Calculations on Hf_Zr (site 3 of 3) in zirconium aluminum carbide (Zr5Al2C3) (C2/m) (1 in 15) with DFT-PBEsol yield a lattice constant a of 5.711 Å, a lattice constant b of 3.297 Å, a lattice constant c of 17.25 Å, a mean distance from the doped site to its 3 nearest neighbours of 2.251 Å and a change in volume per atom of -0.286 %.
As measured, bulk Cu0.8Ni0.2 (alloy) has a band gap of 0 eV (metallic, no gap). With LDA (VWN), we obtain for the (100) facet of intermetallic NiCu4 (C2/m) (10.7 Å film) a computed band gap of 0.00 eV.
Calculations on P_As in strontium indium aluminum arsenide (SrInAl2As) (P3m1) (1 in 6) with DFT-PBEsol yield a density of states within about 0.4 eV of the Fermi level of 0.384 states/eV per atom.
Calculations on the (110) facet of intermetallic NiCuZn2 (Pmmm) (4.2 Å film) with DFT-PBEsol yield a mean distance to the nearest neighbour of 2.471 Å, a distance between the film's outermost nuclei of 2.376 Å and a shortest distance between two atoms of 2.413 Å.
Experiment gives bulk In2S3 (beta, tetragonal, I41/amd) a band gap of 2.0 eV (single crystal, optical absorption). With HSE06@PBE, we obtain for the (0001) facet of indium sulfide (In2S3) (R-3c) (8.9 Å film) a computed band gap of 2.65 eV.
Calculations on a sheet of 3R-MoSe2 (R3m) (3 layers) with PBE+D3(BJ) yield a cleavage energy of 0.57 J/m².
With DFT-PBEsol, we obtain for Cl substituting for N (site 2 of 2) in δ-MoN (P63mc) (1 in 16) (remark: doubtful: it includes the strain energy of another functional's geometry) a substitution energy of 3.81 eV.
With PET-MAD-S 1.6 (machine-learned potential), we obtain for S_As in InAl3AsPSb2 (Pmm2) (1 in 4) a substitution energy of -0.22 eV.
Calculations on Vac_C^{×} (site 6 of 8) in TiSiC2 (P3m1) (48-atom cell, from the pure elements) with SevenNet-0 (machine-learned potential) yield a formation energy of 1.00 eV.
With DFT-PBE, we obtain for the (010) surface of cerussite (PbCO3) (Pnma) (5.2 Å film) a surface energy of 0.31 J/m².
In experiments on SnS (Pnma), a = 11.201, b = 3.988, c = 4.332 Å (powder XRD, on the paper's own axes) and the density is 5.08 g/cm³ (orthorhombic). With DFT-PBEsol, we obtain for tin sulfide (SnS) (Pnma) a lattice constant a of 11.14 Å, a lattice constant b of 3.989 Å, a lattice constant c of 4.228 Å, a density of 5.332 g/cm³, a mean distance to the nearest neighbour of 2.625 Å and a shortest distance between two atoms of 2.625 Å.
Calculations on intermetallic Nb6AlAu (Pm-3) with DFT-PBEsol yield a formation energy of -0.16 eV per atom.
With rev-vdW-DF2, we obtain for a sheet of Sn3SSe5 (Cm) (1 layer) (remark: doubtful: it includes the strain energy of another functional's geometry) a formation energy of -0.30 eV per atom.
Calculations on the (10-10) facet of intermetallic YAgPb (P-62m) (13.1 Å film) with DFT (LDA) (remark: doubtful: it includes the strain energy of another functional's geometry) yield a surface energy of 1.38 J/m².
With DFT (LDA), we obtain for HfSi2GeO8 (P-1) an electron effective mass of 0.51 electron masses.
With MACE-MPA-0 (machine-learned potential), we obtain for GaB3Sb4 (P-43m) a bulk modulus of 88 GPa.